Task: estimate the PBEsol result for tetragonal lead titanium oxide (P4mm, no. 99) (-2.4% biaxial strain in the (001) plane).
Answer: wavenumber of the lowest-lying optical phonon at the Brillouin zone centre (negative if imaginary) 100.6 1/cm, direction-averaged optical dielectric constant 6.652, directionally averaged long-wavelength refractive index 2.579 and linear birefringence (e-ray index minus o-ray index) -0.086
When unstrained PbTiO3 (P4mm) is measured, the electronic permittivity is 6.25 and the refractive index is 2.668 (ceramic, at 633 nm, 300 K, ellipsometry).